body-centered cubic molybdenum
functional: revPBE
calculated bandgap energy: 0.0 eV
measured: band gap = 0 eV (a metal, no gap)

Al2SeS [R3m], neutral S vacancy, 28-atom cell
functional: PBE+D3(BJ)
average outward relaxation of the first-neighbor shell around the defect: -0.237 Å
maximum atomic displacement in the host lattice: 0.269 Å

ordered Cd₀.₅Hg₀.₅Br₂ [No. 12], two-dimensional (2D) nanosheet, 1 layer
functional: PBEsol+D3
ionization energy: 7.0 eV

SnGe2SiO8 [C2/m], neutral O interstitial, 36-atom cell, from the pure elements
functional: DFT (PBEsol)
formation energy: 2.5 eV

Sn4SSe7 [Pm], sheet, 2 layers
functional: HSE06 hybrid DFT
calculated minimum direct energy gap: 1.423 eV

Cd₄CsAs₃ [No. 166], neutral Cd vacancy (4-fold site), 32-atom cell, from the pure elements
functional: r2SCAN+SOC
remark: doubtful: it includes the strain energy of another functional's geometry
formation energy: 1.3 eV

MoCrBiAgO₈ [No. 82]
functional: r2SCAN meta-GGA
effective mass of electrons: 1.78 m_0

SnGeSi₄ [No. 20]
functional: PET-OMAD-S (machine-learned potential)
G_Hill: 40.22 GPa
modulus of elasticity (Hill average): 101.9 GPa
highest zone-center phonon frequency of the computed cell: 453.6 cm-1
ΔE_mix vs. I4̄m2 GeSi₂ and I4̄m2 SnSi₂: 6.393 meV atom⁻¹
Voigt-Reuss-Hill Poisson ratio ν_VRH: 0.267
HV (empirical estimate): 6.073 GPa

TaTiC [No. 160]
functional: DFT (PBEsol)
average volume per atom: 13 Å³/atom

CdSiCS (112̄0) surface [No. 156], 6.7 Å film
functional: PET-OMAD-S (machine-learned potential)
surface energy σ: 0.6 J/m²

alpha-Si3N4 [P31c], Ge substituting for N (site 2 of 4), 1 in 16
functional: DFT (PBE)
a-axis length: 8.143 Å
cell parameter along the c axis: 5.583 Å
doped-site bond distance d_avg, averaged over the 3 nearest neighbours: 2.186 Å
relative change in mean atomic volume: 6.209 %

Zn₃S₂Se [No. 4]
functional: SCAN
calculated largest spacing between adjacent energy levels near the Fermi level: 2.378 eV
calculated energy separation between the highest filled and lowest empty states: 2.378 eV

AlGaInAs₃ (010) surface [No. 8], 6.2 Å film
functional: PBE+D3
ionization energy: 5.0 eV

Ni₂FeMn (100) surface [No. 119], 3.5 Å film
functional: DFT-LDA
remark: not the ground state
density of states within about 0.2 eV of the Fermi energy: 1.378 states/eV per atom
spin polarization P close to the Fermi level: -63.45 %
highest spin magnetic moment among all atomic sites: 3.713 μ_B

ordered K₀.₅Li₀.₅Ta₀.₅Nb₀.₅O₃ [No. 5]
functional: DFT-LDA
remark: doubtful: it includes the strain energy of another functional's geometry
ΔE_mix vs. C2 KLiTa₂O₆ and C2 KLiNb₂O₆: -1.816 meV atom⁻¹

MgSnO2 [P21/m], (010) surface, 5.3 Å film
functional: DFT (PBE)
remark: doubtful: it includes the strain energy of another functional's geometry
surface energy σ: 0.8 J/m²

c-boron nitride (110) surface, 5.1 Å film
functional: PBE0@PBE
electron affinity: 3.0 eV
measured: BN (cubic, F-43m): electron affinity = -0.3 eV

ordered Na₀.₅Li₀.₅NbO₃ [No. 146], N incorporated on the O sublattice (site 1 of 2), 1 in 24
functional: DFT (PBEsol)
calculated largest spacing between adjacent energy levels near the Fermi level: 2.806 eV
calculated energy separation between the highest filled and lowest empty states: 0.557 eV

TlIn2P3 [P3m1], (11-20) surface, 6.3 Å film
functional: DFT (PBE)
remark: doubtful: it includes the strain energy of another functional's geometry
surface energy σ: 0.6 J/m²

AgO₄I (110) surface [No. 121], 14.7 Å film
functional: DFT (PBE)
ionization energy: 6.8 eV

L12 AuPd₃
functional: DFT (PBEsol)
calculated density: 14.19 g/cc
average nearest-neighbor distance: 2.775 Å
mean bond length at the Au site for 12-fold coordination: 2.775 Å
mean bond length at the Pd site for 12-fold coordination: 2.775 Å

WS2, neutral W vacancy in a sheet, 36-atom cell
functional: DFT (PBEsol)
ionization energy: 5.6 eV

Fe (iron) [No. 225], (001) facet, 13.6 Å film
functional: r2SCAN+rVV10
remark: doubtful
density of states within about 0.2 eV of the Fermi energy: 1.868 states/eV per atom

PdPt₃Si₄ [No. 6], As incorporated on the Si sublattice (site 1 of 4), 25% As
functional: WC
density of states within about 0.4 eV of the Fermi energy: 0.326 states/eV per atom

VWS₄ [No. 187], Sb incorporated on the S sublattice (next to 3 W), 1 in 16
functional: AM05
density of states within about 0.4 eV of the Fermi energy: 0.519 states/eV per atom
spin polarization P close to the Fermi level: -4.61 %
net spin magnetic moment per cell: 0.916 μ_B
highest spin magnetic moment among all atomic sites: 0.252 μ_B

zinc-blende GaSb [F-43m], (110) surface, 10.7 Å film
functional: SevenNet-0+D3(BJ) (machine-learned potential)
surface energy σ: 0.6 J/m²

Zn₂HgSeTe₂ [No. 8], Al incorporated on the Hg sublattice, under +4.5% of biaxial strain in the (10-10) plane (on the ordered crystal's own axes), 1 in 4
functional: r2SCAN meta-GGA
energy of substitution: -0.4 eV

B6P [R-3m], S substituting for P, 1 in 4
functional: rSCAN
calculated largest spacing between adjacent energy levels near the Fermi level: 1.014 eV
calculated energy separation between the highest filled and lowest empty states: 0.544 eV
measured: undoped B6P (R-3m): band gap = 3.3 eV (300 K, indirect)

SnTiSe₄ [No. 12], two-dimensional (2D) nanosheet, 3 layers
functional: r2SCAN+rVV10
density of states within about 0.2 eV of the Fermi energy: 0.214 states/eV per atom

Mo₂N (dimolybdenum nitride) [No. 166], (101̄1) facet, 7.3 Å film
functional: DFT (PBE)
density of states within about 0.2 eV of the Fermi energy: 0.633 states/eV per atom

ordered Cd₀.₂₅Zn₀.₇₅S₀.₅Se₀.₅ [No. 156], P incorporated on the S sublattice (next to 4 Zn), 1 in 8
functional: DFT (PBE)
a-axis length: 4.002 Å
cell parameter along the c axis: 13.44 Å
doped-site bond distance d_avg, averaged over the 4 nearest neighbours: 2.337 Å
relative change in mean atomic volume: -0.041 %

γ-CuTi [No. 129]
functional: DFT-LDA
average volume per atom: 13 Å³/atom
measured: volume = 14.22 Å³/atom (diffraction)